## PdF$_{4}$ in Cmce, no. 64
r²SCAN+D3(BJ) results
V/N: 11.9 Å3/atom
measured: PdF4 (Fdd2): volume = 12.57 Å³/atom (diffraction)

## Ga2MnWO8 in Cmmm, #65
PBEsol results
V/N: 10.2 Å3/atom

## TaPt in Pmma
r2SCAN results
V/N: 16.2 Å3/atom

## Cs$_{4}$Pb$_{3}$GeSb$_{4}$ in Cm, no. 8
PBEsol results
V/N: 40.1 Å3/atom